Computed values

In the lab, SrO (Fm-3m) at ambient pressure shows a volume of 17.18 Å³/atom (diffraction). We ran DFT-PBE on rock-salt SrO (Fm-3m) (at 6 GPa) and found that its cell volume per atom is 16.5 Å^3/atom.